Calculated properties

[rev-vdW-DF2] β-BiI in C2/m: theoretical least direct gap = 0.58 eV; vs lab value: band gap = 0.09 eV (ARPES)
[r2SCAN] Li2BeCl4 in R-3: theoretical least direct gap = 6.67 eV
[HSE06] MgPtO3 in R3c: theoretical least direct gap = 2.82 eV, theoretical band gap with spin-orbit coupling = 2.73 eV
[HSE06+D3] Cd5Zr2S4Cl10 in P-3m1: theoretical least direct gap = 2.65 eV, density = 4.12 g/cm³, energy above competing phases = 23 meV/atom
[HSE06] Ca3Rh(CN)3 in P6_3/m: theoretical least direct gap = 1.67 eV
[HSE06] RbLuF4 in Cmcm: theoretical least direct gap = 8.25 eV
[r2SCAN+rVV10] RbNaP2O6 in P1: theoretical least direct gap = 6.19 eV
[HSE06] LiCaIrH6 in P3m1: theoretical least direct gap = 4.83 eV
[HSE06] P2O3S2 in Pnn2: theoretical least direct gap = 5.72 eV
[HSE06] KSrNbO4 in P4/nmm: theoretical least direct gap = 3.13 eV
[HSE06] orthorhombic NaTaO3 in Pnma: theoretical least direct gap = 4.21 eV, theoretical band gap with spin-orbit coupling = 4.11 eV; vs lab value: band gap = 3.96 eV (perovskite), band gap = 4.1 eV (orthorhombic, direct)
[HSE06] Na3AlF6 in P21/c: theoretical least direct gap = 9.55 eV
[HSE06] AgAlGeSe4 in I-4: theoretical least direct gap = 1.52 eV
[r2SCAN] K2TeS2 in Imm2: theoretical least direct gap = 1.24 eV
[HSE06] orthorhombic inverse perovskite Ca3GeO in Pnma: theoretical least direct gap = 0.68 eV, density = 3.30 g/cm³; vs lab value: Ca3GeO (Imma): optical gap = 0.8 eV (from a Tauc plot for a direct gap, at room temperature, by diffuse reflectance, on a pressed powder)
[PBEsol] VO2F in Pc: theoretical least direct gap = 1.71 eV
[HSE06] Cs2PdCl6 in Fm-3m: theoretical least direct gap = 2.50 eV
[HSE06] Na2Ge3P3 in C2/m: theoretical least direct gap = 2.05 eV
[HSE06] chalcopyrite BeCN2: theoretical least direct gap = 5.18 eV, density = 3.38 g/cm³
[HSE06] avogadrite (KBF4) in Pnma: theoretical least direct gap = 10.86 eV
[HSE06] Ag2HF3 in P-1: theoretical least direct gap = 2.91 eV
[HSE06] CaMgSi in Pnma: theoretical least direct gap = 0.33 eV; vs lab value: band gap = 0.26 eV (photoemission)
[r2SCAN] CsBi4F13 in I-4: theoretical least direct gap = 5.78 eV
[HSE06] BiSeI in C2/m: theoretical least direct gap = 2.01 eV; vs lab value: BiSeI (Pnma): smallest direct gap = 1.39 eV (film, room-temperature photoluminescence peak)